Simulation summary

[BEEF-vdW] Ni2Mo3O8 (P63mc): Ni spin moment = 1.52 μB [expt.: ordered moment = 1.1 μB (hexagonal, polar honeycomb M2Mo3O8 type, single crystal, for Ni, 2 K, single-crystal neutron diffraction)]
[r²SCAN+D3] dwornikite (NiSO4·H2O): Ni spin moment = 1.69 μB
[vdW-DF2] spinel nickel chromite (Fd-3m): Ni spin moment = 1.31 μB, Cr spin moment = 2.34 μB [expt.: NiCr2O4 (Fddd): ordered moment = 1.83 μB (for Ni, 2 K, neutron powder diffraction), ordered moment = 1.49 μB (for Cr, 2 K, neutron powder diffraction)]
[revTPSS] hexagonal dinickel phosphide (Ni2P) (P-62m): Ni spin moment = 0.00 μB
[HSE06+D3] gaspéite (nickel carbonate) (remark: D3 may have made this false): Ni spin moment = 1.74 μB [expt.: ordered moment = 1.9 μB (for Ni, at 4.5 K, by neutron diffraction, on a powder)]
[r²SCAN-L] Heusler Ni2HfAl (Fm-3m): Ni spin moment = 0.00 μB
[DFT-LDA] orthorhombic barium nickel fluoride (BaNiF4) (Cmc21): Ni spin moment = 1.45 μB [expt.: ordered moment = 2 μB (for Ni, approximate; moments along b axis)]
[vdW-DF2] monoclinic nickel phosphorus trisulfide (NiPS3) (C2/m): Ni spin moment = 1.25 μB [expt.: ordered moment = 1.05 μB (monoclinic layered honeycomb, for Ni, quoted from earlier experiment)]
[HSEsol] hexagonal Nd3Ni13B2 (P6/mmm) (remark: 4f moments left out): Ni spin moment = 0.76 μB
[optB86b-vdW] double perovskite barium nickel tungstate: Ni spin moment = 1.55 μB [expt.: ordered moment = 2.3 μB (perovskite, for Ni, neutron diffraction)]
[PBE+D3] C16 Zr2Ni (I4/mcm): Ni spin moment = 0.00 μB
[PBE+U] NiWO4 (P2/c): Ni spin moment = 1.73 μB [expt.: ordered moment = 2.25 μB (for Ni, by neutron diffraction, on a single crystal)]
[HSE06+D3] L21 Ni2MnIn (remark: D3 may have made this false): Ni spin moment = 0.95 μB, Mn spin moment = 4.15 μB [expt.: ordered moment = 0.2 μB (for Ni, 50 K, neutron powder diffraction), ordered moment = 3.7 μB (for Mn, 15 K, XMCD)]
[revPBE+D3] nickel orthosilicate spinel (remark: D3 may have made this false): Ni spin moment = 1.56 μB [expt.: Ni2SiO4 (Pnma): ordered moment = 2.03 μB (for Ni, 2 K, neutron powder diffraction)]
[revPBE] hexagonal PrNi5 (P6/mmm) (remark: 4f moments left out): Ni spin moment = 0.40 μB
[PBE+D3] Ni2TiIn (Fm-3m): Ni spin moment = 0.00 μB, Ti spin moment = 0.00 μB
[r2SCAN meta-GGA] orthorhombic Ruddlesden–Popper La4310 (Cmce): Ni spin moment = 1.30 μB
[r²SCAN0] polydymite (trinickel tetrasulfide): Ni spin moment = 1.62 μB
[HSE06 hybrid DFT] olivine lithium nickel phosphate: Ni spin moment = 1.74 μB [expt.: ordered moment = 2.2 μB (olivine, for Ni)]
[r²SCAN+D3] MgNi3C (Pm-3m): Ni spin moment = 0.17 μB
[revPBE] trigonal barium nickel tantalate (Ba3NiTa2O9) (P-3m1): Ni spin moment = 1.61 μB
[revPBE+D3] nickel orthoborate kotoite (remark: D3 may have made this false): Ni spin moment = 1.56 μB
[revPBE+D3] Heusler Ni2TiGa (Fm-3m): Ni spin moment = 0.00 μB, Ti spin moment = 0.00 μB
[r²SCAN-L] CdCl2-type nickel chloride: Ni spin moment = 1.56 μB [expt.: ordered moment = 2.11 μB (for Ni)]